Calculated properties

1. Au4InSn3 [Pmm2], on the lattice of Au4AgSn3: PET-MAD-S 1.6 (machine-learned potential) lowest optical phonon frequency at Γ (imaginary shown as negative) 32.67 cm⁻¹
2. Cs3KPt2H4 [P-4m2], on the lattice of KRb3Pt2H4: DD-r2SCANH calculated lowest direct bandgap 3.770 eV
3. Sb2Se2Te [R-3m], -3% uniaxial strain along [11-20], other dimensions held: LDA (VWN) calculated bandgap energy 0.22 eV
4. CoS [F-43m]: HSE06 mean atomic volume 14.7 Å³/atom; vs experiment: CoS (P63/mmc): volume = 12.66 Å³/atom (diffraction)
5. VPt5 [Cmmm]: PBEsol+SOC electronic density of states near the Fermi level (within about 0.2 eV) 1.128 states/eV per atom, highest spin magnetic moment among all atomic sites 0.679 μB, maximum on-site orbital magnetic moment (absolute value) 0.039 μB
6. CaPbS2 [C2/m]: GW (G0W0@r2SCAN) calculated lowest direct bandgap 2.750 eV
7. AgSnSb [F-43m]: PBEsol incompressibility 68 GPa
8. CuTi2As3 [P-4m2]: PET-OMat-S (machine-learned potential) (remark: without LO-TO splitting) highest optical phonon frequency at Γ 260 cm⁻¹